{"formula": "tetragonal ZnPdLaSi2", "sg": "I-4m2", "xc": "r²SCAN", "density [g/cm³]": 6.691, "mean distance to the nearest neighbour [Å]": 2.609, "lattice constant a [Å]": 4.201, "lattice constant c [Å]": 10.32, "mean distance from the Si site to its 5 nearest neighbours [Å]": 2.490}
{"formula": "tetragonal RhTaZr2", "sg": "P4/mmm", "case": "lattice fixed to that of Ti2TaRh", "xc": "LAK", "density of states within about 0.2 eV of the Fermi level [states/eV per atom]": 0.674, "mean Fermi velocity [10⁵ m/s]": 4.643}
{"formula": "tetragonal Mg5S3Te2", "sg": "I-4m2", "xc": "r²SCAN", "electron effective mass [m_e]": 0.28}
{"formula": "cubic pyrochlore Ta2Ca2O7", "case": "-1.5% uniaxial strain parallel to [111]", "xc": "GGA-PBEsol", "volume [Å³/atom]": 12.7, "observed": "unstrained Ta2Ca2O7 (Fd-3m): volume = 12.67 Å³/atom (diffraction)"}
{"formula": "Na2LiMoF6", "sg": "Fm-3m", "xc": "r²SCAN", "remark": "without LO-TO splitting", "highest zone-center phonon [cm-1]": 594}
{"formula": "monoclinic AuAg3CsRbSb2", "sg": "Cm", "xc": "GGA-PBEsol", "lowest optical phonon at the zone centre (negative if imaginary) [cm⁻¹]": 26.59}
{"formula": "tetragonal InAgCa2", "sg": "P4/mmm", "xc": "PET-OMat-S (machine-learned potential)", "elastic constant C44 [GPa]": 26.34, "Poisson's ratio (Hill average)": 0.294, "longitudinal speed of sound in a polycrystal [km/s]": 3.518, "transverse speed of sound in a polycrystal [km/s]": 1.901, "elastic Debye temperature [K]": 209.9}
{"formula": "orthorhombic Zr2CaTeO8", "sg": "Cmmm", "xc": "DFT-LDA", "remark": "doubtful: it includes the strain energy of another functional's geometry", "formation energy [eV/atom]": -2.96}
{"formula": "MgPb4Te2S2Se", "sg": "C2/m", "xc": "HSE", "mean distance from S to its 6 nearest neighbours [Å]": 2.968, "mean distance from Te to its 6 nearest neighbours [Å]": 3.153}
{"formula": "hexagonal InZr4AgC2", "sg": "P-6m2", "xc": "DFT-LDA", "density of states within about 0.2 eV of the Fermi level [states/eV per atom]": 0.611}
{"formula": "rhombohedral Al5P2As2N", "sg": "R3m", "xc": "HSE", "volume [Å³/atom]": 19.2}
{"formula": "monoclinic SiGeO4", "sg": "P2/c", "xc": "DD-PBE0", "calculated smallest direct gap [eV]": 6.477}
{"formula": "hexagonal CoNiTa", "sg": "P63/mmc", "xc": "MACE-MPA-0 (machine-learned potential)", "volume [Å³/atom]": 13.0}
{"formula": "tetragonal Lu2YMgO", "sg": "P4/mmm", "xc": "GGA-PBEsol", "lowest optical phonon at the zone centre (negative if imaginary) [cm⁻¹]": 95.96, "resistivity from phonons at 300 K (in the basal plane) [μΩ cm]": 30.04, "resistivity from phonons at 300 K (along c) [μΩ cm]": 30.11, "electron-phonon coupling constant λ": 0.268, "electrons' mean free path at 300 K [nm]": 7.583}
{"formula": "monoclinic Zn2MgK2Se4", "sg": "C2/m", "xc": "SevenNet-l3i5 (machine-learned potential)", "volume [Å³/atom]": 26.1}
{"formula": "D019 Ir3Mo", "case": "+1.5% isotropic strain within the (0001) plane", "xc": "r2SCAN-L", "density of states within about 0.2 eV of the Fermi level [states/eV per atom]": 0.671, "energy relative to the unstrained cell [meV/atom]": 11.91, "mean in-plane stress, positive in tension [GPa]": 8.933}
{"formula": "stannite SnMnCu2S4", "sg": "I-42m", "case": "+1.5% isotropic strain within the (110) plane", "xc": "GGA-PBEsol", "density of states within about 0.2 eV of the Fermi level [states/eV per atom]": 0.156, "spin polarisation near the Fermi level [%]": 26.54, "largest spin moment on one atom [μB]": 3.963, "energy relative to the unstrained cell [meV/atom]": 3.329, "mean in-plane stress, positive in tension [GPa]": 1.809, "observed": "SnMnCu2S4 (I-42m): ordered moment = 4.28 μB (for Mn, at 2 K, by neutron diffraction, on a single crystal)"}
{"formula": "rhombohedral BiSb3SeTe5", "sg": "R3m", "xc": "r2SCAN+D3(BJ)-ATM", "electron effective mass [m_e]": 0.12}
{"formula": "orthorhombic AlIn3P3As", "sg": "Pmm2", "xc": "r2SCAN+D3(BJ)-ATM", "formation energy [eV/atom]": -0.43}
{"formula": "YZnAsO", "sg": "P4/nmm", "xc": "GGA-PBEsol", "formation energy [eV/atom]": -1.87}
{"formula": "orthorhombic GeTe", "case": "+2% isotropic strain within the (001) plane", "xc": "r2SCAN+rVV10", "longest distance from Te to its first shell of neighbours [Å]": 3.352, "strain normal to the (001) plane [%]": -0.724}
{"formula": "hexagonal ScYCTe", "sg": "P63mc", "case": "lattice fixed to that of YScCSe", "xc": "r²SCAN", "resistivity from phonons at 300 K (in the basal plane) [μΩ cm]": 31.65, "resistivity from phonons at 300 K (along c) [μΩ cm]": 73.23, "electron-phonon coupling constant λ": 0.182, "electrons' mean free path at 300 K [nm]": 13.23}
{"formula": "orthorhombic AlCo3W2", "sg": "Cmmm", "case": "-1.2% isotropic strain within the (001) plane", "xc": "HSE", "calculated band gap [eV]": 0.00}
{"formula": "tetragonal SnScAg2", "sg": "P4/mmm", "xc": "r²SCAN", "formation energy [eV/atom]": -0.29}
{"formula": "trigonal Ge6SSeTe4", "sg": "P3m1", "case": "-1% isotropic strain within the (0001) plane", "xc": "HSE", "calculated band gap [eV]": 0.47}
{"formula": "tetragonal Rh2RuYC", "sg": "P4/mmm", "xc": "GGA-PBEsol", "remark": "without LO-TO splitting", "highest zone-center phonon [cm-1]": 425}
{"formula": "monoclinic Pb3SnCa2Te6", "sg": "C2", "xc": "vdW-DF3-opt1", "hole mass (harmonic mean over directions) [m_e]": 0.151}
{"formula": "tetragonal AlGe2Sb", "sg": "I-42d", "xc": "r²SCAN", "volume [Å³/atom]": 26.4}
{"formula": "rhombohedral Bi2BaB2O7", "sg": "R32", "xc": "r²SCAN", "highest zone-centre vibration of the computed cell [cm⁻¹]": 913.8}
{"formula": "rhombohedral CrRbS2", "sg": "R3m", "case": "-1% isotropic strain within the (10-10) plane", "xc": "HSE", "magnetic moment [μB/atom]": 0.75}
{"formula": "rhombohedral Al2O3", "sg": "R3m", "case": "+3% isotropic strain within the (0001) plane", "xc": "r²SCAN", "volume [Å³/atom]": 9.4, "observed": "unstrained Al2O3 (R-3c): volume = 8.47 Å³/atom (diffraction)"}
{"formula": "rhombohedral Sn2ZnNiO6", "sg": "R3", "xc": "GGA-PBEsol", "remark": "without LO-TO splitting", "highest zone-center phonon [cm-1]": 589}